Calculated properties

cubic Cu2Na (space group #227) | DFT (PBEsol) | volume: 15.1 Å³/atom
layered hexagonal AlN (space group P63/mmc) | DFT (r2SCAN) | calculated lowest direct band-gap energy E_dir: 4.037 eV; vs experiment: AlN (F-43m): smallest direct gap = 5.93 eV (film, spectroscopic ellipsometry)
orthorhombic ordered WGe0.2Si1.8 (space group #42) | DFT (PBE) | longest Si–X distance (X = first-shell neighbor): 2.683 Å
hexagonal InN, uniaxially strained by -1% along [0001] | DFT (PBEsol) | volume: 15.3 Å³/atom; vs experiment: unstrained InN (P63mc): volume = 15.39 Å³/atom (diffraction)
tetragonal Ge2PbSn (space group #115) | DFT (PBEsol) | density of states at the Fermi energy: 0.105 states/eV per atom
orthorhombic ordered TaNbCTe0.5S0.5 (space group #25), +3% strain along [010], no Poisson relaxation | DFT (PBE) | density of electronic states g(E) within roughly 0.2 eV on either side of the Fermi level: 0.338 states/eV per atom | strain energy per atom: 13.51 meV per atom | uniaxial normal stress (compression negative): 9.998 GPa
KNaTiO3 (space group C2/c), +1.5% uniaxial strain along [010] | DFT (PBEsol) (remark: doubtful) | electron band mass: 3.53 m₀
AsScSe2Te, free-standing 2D crystal, constrained to the ScSbSe2Te lattice | revPBE (remark: doubtful) | ionization energy: 4.95 eV
monoclinic ordered Hf0.25Zr0.75N (space group #12), uniaxially strained by +0.8% along [010] | LAK | density of electronic states g(E) within roughly 0.2 eV on either side of the Fermi level: 0.305 states/eV per atom
monoclinic BiInO6Sc2 (space group #8) | SevenNet-0 (machine-learned potential) | formation enthalpy: -2.44 eV/atom
BiBr3 (space group P-31m) | PBE+D3(BJ) | volume: 35.4 Å³/atom; vs experiment: BiBr3 (C2/m): volume = 36.37 Å³/atom (diffraction)
orthorhombic CHf2Si (space group #59) | DFT (PBE) | density of electronic states g(E) within roughly 0.2 eV on either side of the Fermi level: 0.269 states/eV per atom
tetragonal CaO4PbV (space group #107) | PET-OMat-S (machine-learned potential) | volume: 13.5 Å³/atom
cubic AuNb3 (space group #223) | DFT (LDA) | density of electronic states g(E) within roughly 0.2 eV on either side of the Fermi level: 1.392 states/eV per atom
cubic Cl6PbRb2 (space group #225) | PBEsol+D3(BJ) | calculated lowest direct band-gap energy E_dir: 1.014 eV
tetragonal O9RuSr3Zr2 (space group #123) | DFT (r2SCAN) | calculated density: 5.618 g/cm3 | mean NN distance: 2.185 Å | unit cell dimension a: 4.085 Å | unit-cell edge length c: 12.23 Å | mean distance between the zirconium site and the 6 closest atoms: 2.055 Å
Hf2Mo2CN (space group Cmmm), +1% biaxial strain in the (010) plane | MACE-MPA-0 (machine-learned potential) | volume: 14.4 Å³/atom
bct Sn (space group #139), uniaxially strained by -1.2% along [100] | GFN1-xTB (tight binding) | volume: 19.9 Å³/atom; vs experiment: unstrained Sn (I4/mmm): volume = 29.51 Å³/atom (diffraction)
cubic GeSe (space group #216) | DFT (LDA) | calculated energy band gap: 0.00 eV; vs experiment: GeSe (Pnma): band gap = 1.13 eV (single crystal, room-temperature absorption)
monoclinic PtS2Se2Ta (space group #12) | r2SCAN+rVV10 | density of electronic states g(E) within roughly 0.2 eV on either side of the Fermi level: 0.535 states/eV per atom
rock-salt FK, under biaxial strain of +1.2% in the (111) plane | PBE+D3(BJ) | strain energy per atom: 0.533 meV per atom | mean in-plane stress (negative in compression): 0.589 GPa
TaSn3Se8 (space group P2/m), -1% biaxial strain in the (010) plane | r2SCAN+D3(BJ) | volume: 25.4 Å³/atom
TaWMo2S8 (space group Pmm2), +2.4% uniaxial strain along [100] | PBE+D3(BJ) | volume: 17.9 Å³/atom
tetragonal CuGeO2 (space group #129) | r2SCAN+rVV10 (remark: doubtful: it includes the strain energy of another functional's geometry) | formation enthalpy: -0.80 eV/atom
rhombohedral MgSb2Sn (space group #160) | DFT (LDA) | average vF: 3.817 10⁵ m/s
tetragonal GaSeTeTl (space group #127) | DFT (PBE) | formation enthalpy: -0.46 eV/atom
zinc-blende AlSb | DFT (PBE) (remark: without LO-TO splitting) | highest optical phonon frequency at Γ: 305 cm^-1; vs experiment: highest zone-centre phonon = 319 cm⁻¹ (infrared reststrahlen reflectivity)
PtPdNi2Si4 (space group Pm) | DFT (PBEsol) | unit cell dimension a: 5.339 Å | length of lattice vector b: 3.462 Å | unit-cell edge length c: 5.777 Å | calculated density: 8.260 g/cm3 | mean NN distance: 2.339 Å | ∠(a, c) of the conventional cell: 90.03 degrees
tetragonal N2TaV (space group #123) | DFT (LDA) | formation enthalpy: -1.34 eV/atom
orthorhombic ordered Ge0.1Si0.9 (space group #44) | DFT (PBEsol) | harmonic mean of the directional hole effective masses: 0.205 m₀
rhombohedral Ni3O6S (space group #146), under biaxial strain of +1.5% in the (0001) plane | MACE-MPA-0 (machine-learned potential) (remark: not the ground state) | strain energy per atom: 5.679 meV per atom | mean in-plane stress (negative in compression): 6.341 GPa
tetragonal C2GePb (space group #115), uniaxially strained by +1% along [110] | PBE+D3 | volume: 15.1 Å³/atom